Simulation summary

| formula | space group | system | method | computed band gap Eg [eV] | experiment |
|---|---|---|---|---|---|
| K₅AuO₂I₂ | #55 | at a pressure of 2 GPa | PBE0 | 4.51 | - |
| NbP | #62 | - | WC | 0.00 | NbP (non-centrosymmetric tetragonal, I41md): band gap 0 eV (metallic, no gap) |